## TiSiC2 (space group P3m1, No. 156)
vdW-DF-C09 results
remark: doubtful: it includes the strain energy of another functional's geometry
formation energy: -0.18 eV per atom

## zirconium(III) nitride (space group P63/mmc, No. 194)
PBE results
remark: doubtful: it includes the strain energy of another functional's geometry
formation energy: -1.48 eV per atom
observed: ZrN (Fm-3m): formation enthalpy -87 kcal/mol (298 K)

## barium zirconium tin oxide (Ba2ZrSnO6) (space group Fm-3m, No. 225)
MACE-MPA-0 (machine-learned potential) results
formation energy: -2.88 eV per atom

## Pb2TeSe (space group Pmc21)
PET-OMat-S (machine-learned potential) results
formation energy: -0.47 eV per atom

## La2CdSnO6 (space group P21/c)
MACE-MPA-0+D3(BJ) (machine-learned potential) results
formation energy: -2.66 eV per atom

## TiZrPTe2 (space group R3m, No. 160)
MACE-MPA-0 (machine-learned potential) results
remark: doubtful: it includes the strain energy of another functional's geometry
formation energy: -1.02 eV per atom

## BaCu2As2 (space group I4/mmm)
PBEsol results
formation energy: -0.54 eV per atom

## ScP (space group P63/mmc)
PET-MAD-S 1.6 (machine-learned potential) results
formation energy: -1.65 eV per atom
observed: ScP (Fm-3m): formation enthalpy -1.78 eV/atom (298 K, Knudsen effusion at 1767-2209 K)

## Ti2CN (space group P4/mmm, No. 123)
PBE results
formation energy: -1.34 eV per atom

## ordered PbSe0.25Te0.75 (space group P4/mmm, No. 123)
r²SCAN results
formation energy: -0.54 eV per atom

## titanium tantalum aluminum carbide (Ti2TaAlC2) (space group P63mc, No. 186)
AM05 results
remark: doubtful: it includes the strain energy of another functional's geometry
formation energy: -0.79 eV per atom

## C14 SrMg2
MACE-MPA-0 (machine-learned potential) results
formation energy: -0.10 eV per atom
observed: formation enthalpy -21.3 kJ/mol (MgZn2 type (C14), 298 K)

## WMoN2 (space group Imm2)
PBEsol results
formation energy: -0.43 eV per atom

## LiAgO (space group I4/mmm)
revPBE+D3(BJ) results
remark: doubtful: it includes the strain energy of another functional's geometry
formation energy: -1.02 eV per atom

## epsilon-indium(II) selenide (space group P-6m2, No. 187), 2D slab, thickness 1 layer
PBE+D3(BJ) results
formation energy: -0.41 eV per atom

## V-Bi compound V3Bi2 (space group R-3m, No. 166)
MS2 results
remark: doubtful: it includes the strain energy of another functional's geometry
formation energy: 0.04 eV per atom

## ordered CsSn0.5Ge0.5Br0.5Cl2.5 (space group Pmmm, No. 47)
PBEsol results
formation energy: -1.41 eV per atom

## ordered In0.2Ga0.8P (space group Imm2, No. 44)
PET-OMAD-S (machine-learned potential) results
formation energy: -0.35 eV per atom

## Ge2SiP3 (space group Cm, No. 8), 2D slab, thickness 1 layer
SevenNet-l3i5+D3(BJ) (machine-learned potential) results
formation energy: 0.04 eV per atom

## AgAu (space group P63/mmc)
r²SCAN results
formation energy: -0.05 eV per atom
observed: Ag0.5Au0.5 (alloy, Fm-3m): formation enthalpy -0.95 kcal/mol (solid solution)

## β-cobalt monoaluminide
PBE results
formation energy: -0.59 eV per atom
observed: formation enthalpy -110 kJ/mol

## dipotassium hexachlorotungstate (space group Fm-3m, No. 225)
PBEsol results
remark: doubtful: it includes the strain energy of another functional's geometry
formation energy: -1.37 eV per atom
observed: formation enthalpy -1380 kJ/mol (single crystal, 298 K)

## ordered Ta0.5Nb0.5N (space group Imm2, No. 44)
SevenNet-0 (machine-learned potential) results
formation energy: -1.02 eV per atom

## zircon-type hafnium(IV) silicate
PBEsol results
formation energy: -3.21 eV per atom
observed: formation enthalpy -2050 kJ/mol (powder, 298 K, drop solution calorimetry)